Calculated properties

Sc6TiAlN8 (Fm-3m) by GGA-PBEsol => volume 10.6 Å³ per atom
rutile MgF2 (P42/mnm) by GGA-PBE => volume 11.4 Å³ per atom [expt.: volume = 10.87 Å³/atom (diffraction)]
SnGeSe4 (#82) by PET-OMat-S (machine-learned potential) (remark: doubtful: it relaxed to a cell whose proportions differ from the given one's by over 8%) => volume 32.2 Å³ per atom
CaF2 (#62) by GGA-PBEsol => volume 12.2 Å³ per atom [expt.: CaF2 (Fm-3m): volume = 13.58 Å³/atom (diffraction)]
Pt2CoNi5 (Immm) by EAM (force field) => volume 11.5 Å³ per atom
SrNa2GeS4 (#121) by GGA-PBEsol => volume 23.6 Å³ per atom [expt.: SrNa2GeS4 (R3c): volume = 23.15 Å³/atom (296 K, diffraction)]
wurtzite CdSe (P63mc) by GGA-PBE => volume 29.8 Å³ per atom [expt.: volume = 28.05 Å³/atom (diffraction)]
NiPt3Si4 (#8) by PET-OMat-S (machine-learned potential) => volume 14.5 Å³ per atom
GaInO3 (#155) by MACE-MPA-0 (machine-learned potential) => volume 11.6 Å³ per atom [expt.: GaInO3 (P63/mmc): volume = 11.42 Å³/atom (diffraction)]
Cd3ZnTeSe2S (#8) by GGA-PBEsol => volume 27.2 Å³ per atom
Al4As2PSb (#6) by GGA-PBE => volume 24.3 Å³ per atom
Sc2CaCO2 (#139) by GGA-PBE => volume 15.2 Å³ per atom